DFT results

Pb2SnSe3 (No. 164), at 4 GPa / PW91 (remark: without LO-TO splitting) / top zone-centre optical mode 164 cm^-1
Ge2BiSbS5 (No. 8) / r²SCAN / a 12.39 Å / b 5.517 Å / lattice parameter c 8.692 Å / ρ 4.713 g cm⁻³ / mean NN distance 2.467 Å / conventional unit-cell parameter β 131.0 degrees
Ca2TiSnO6 (No. 123), on the lattice of Pb2TiSnO6 / AM05 / calculated E_gap 1.76 eV
Mg2Ge2N3Cl3 (No. 146), +3.6% biaxial strain in the (10-10) plane, other dimensions held / LDA (remark: doubtful) / hole conductivity effective mass (directional harmonic mean) 0.920 m0
WSSe, isolated sheet, +3% uniaxial strain in its plane, at right angles to a shortest lattice vector / Stillinger-Weber (force field) / minimum optical phonon frequency ω_min at the Γ point (imaginary modes negative) 124.6 cm^-1
Bi2Se3, isolated sheet / HSE06 / calculated smallest direct gap 1.794 eV
BN (No. 216), -3% uniaxial strain along [111] / GFN1-xTB (tight binding) (remark: without LO-TO splitting) / top zone-centre optical mode 1083 cm^-1 [experimental value: unstrained BN (zinc blende (cubic), F-43m): highest zone-centre phonon 1056 cm⁻¹ (Raman scattering)]
Ba2PbTiO6 (Pmm2), -2.4% uniaxial strain along [100] / revTPSS / effective mass of electrons 0.27 m0
Li2S (No. 225), on the lattice of Li2Se / PBE / effective mass of electrons 0.44 m0
Ta2W3C2N3 (No. 156), -0.5% biaxial strain in the (0001) plane / PBEsol / N(E) within ~0.2 eV of EF 0.181 states/eV per atom / strain energy Es 1.484 meV per atom / avg. in-plane stress (+ = tension) -4.288 GPa
NiAuSn8 (No. 21), +3% uniaxial strain along [001] / PBE / maximum first-shell bond length around gold 2.963 Å / average transverse strain -0.614 %
In2BiBr (No. 44) / PET-OMat-S (machine-learned potential) (remark: doubtful: it relaxed to a cell whose proportions differ from the given one's by over 8%) / minimum optical phonon frequency ω_min at the Γ point (imaginary modes negative) 15.20 cm^-1
TiCuAl2 (Imm2) / EAM (force field) (remark: doubtful: it relaxed to a cell whose proportions differ from the given one's by over 8%) / volume per atom 16.0 Å³/atom
InScZnO4 (R3m) / LDA / volume per atom 12.3 Å³/atom
Ni6SbTe2 (No. 107) / optB88-vdW / volume per atom 15.7 Å³/atom
InGa3Te4 (No. 156), +3% biaxial strain in the (0001) plane / HSE06 (remark: doubtful: the step to a band edge, which was taken from another method's bands, may not hold here) / calculated E_gap 0.00 eV
Lu4GdPd2In4 (Pbam) / PBE+U / ΔHf -0.69 eV per atom
RbBaFeO3 (No. 64) / PBE+U / net magnetization 0.00 μB per atom
CdCu2O3 (P3m1) / PBEsol / ΔHf -0.60 eV per atom
CdS (No. 186), on the lattice of CdSe / WC / calculated E_gap 0.77 eV [experimental value: unstrained CdS (hexagonal, P63mc): band gap 2.42 eV]
Ta3WC4 (C2/m), C2/m order with 46% unlike pairs / PET-MAD-S 1.6 (machine-learned potential) / volume per atom 10.9 Å³/atom
CdI2-type HfSe2, +2.4% shear strain between [11-20] and [0001] / MACE-MPA-0+D3(BJ) (machine-learned potential) / strain energy Es 0.576 meV per atom / τ 0.324 GPa
InGaAl2Sb4 (No. 111) / PBEsol / calculated E_gap 0.34 eV
Na2KCrF6 (Fm-3m) / PBEsol / volume per atom 16.0 Å³/atom